Calculated properties

According to rev-vdW-DF2, SnGeO$_3$ (C2/m, no. 12) (-0.75% (001) biaxial strain) has a calculated energy band gap of 0.77 eV.

According to DFT-r2SCAN, Ru$_2$CoPtAl$_4$ (Cmmm, no. 65) has a heat of formation of -0.82 eV per atom.

At the DFT-PBE level, ScNbO$_4$ (P$\bar{4}$m2, no. 115) (at p = 12 GPa) shows a calculated energy band gap of 1.85 eV. In the lab, ScNbO4 (monoclinic wolframite-type, P2/c) at ambient pressure shows a band gap of 4.8 eV (powder, UV-vis diffuse reflectance).

According to HSE06@PBE, BaCaZr$_2$O$_6$ (P4/mmm, no. 123) has a calculated energy band gap of 5.09 eV.

At the PET-OMat-S (machine-learned potential) level, CoB (Pnma) shows a cell volume per atom of 7.8 Å³/atom. Experiment gives it a volume of 7.86 Å³/atom (diffraction).

At the DFT-PBEsol level, ordered HgSe$_{0.25}$Te$_{0.75}$ (I$\bar{4}$2m, no. 121) shows a cell volume per atom of 33.1 Å³/atom.

At the DFT-PBEsol level, LiMgPtSn (F$\bar{4}$3m, no. 216) (remark: without LO-TO splitting) shows an ω$_{max}$(Γ) of 346 cm^-1.

According to PBE+D3(BJ), TaVS2Se2 (P3m1) has a heat of formation of -0.91 eV per atom.

According to optB88-vdW, Cs$_2$Pb$_2$Cl$_3$Br$_3$ (Pmm2, no. 25) has a harmonic mean of the directional hole effective masses of 0.177 mₑ.

At the PET-MAD-S 1.6 (machine-learned potential) level, ordered Hf$_{0.5}$Ti$_{0.5}$Se$_2$ (Pc, no. 7) shows a bulk modulus K of 86 GPa.

At the r2SCAN+D3(BJ) level, hcp Cd (P6$_3$/mmc, no. 194) shows a lowest zone-center optical phonon frequency (negative if imaginary) of 39.26 cm^-1.

At the rSCAN level, Ba2LaIrO6 (R-3) (-2.4% biaxial strain in the (0001) plane) shows an electronic density of states near the Fermi level (within about 0.2 eV) of 0.348 states/eV per atom, a spin polarization near the Fermi level of -100 % and a maximum spin magnetic moment on a single atom of 1.197 Bohr magnetons.

At the SevenNet-l3i5 (machine-learned potential) level, Mn2Pd3Ag3 (I4mm) (-1.5% uniaxial strain along [001]) shows an elastic strain energy of 0.739 meV/atom and a uniaxial stress (tension positive) of -0.927 GPa.

According to DFT-r2SCAN, Hf$_2$Zr$_2$NbN$_5$ (R3m, no. 160) has a cell volume per atom of 11.6 Å³/atom.

According to RPBE, a 2D sheet of GeTe (biaxially strained in plane by +3%) has an ionization potential (IP) of 4.63 eV.

At the DFT-PBEsol level, L12 TiNi$_3$ (Pm$\bar{3}$m, no. 221) shows a lattice parameter a of 3.561 Å, a density of 8.238 g/cc and a mean nearest-neighbour (NN) spacing of 2.518 Å.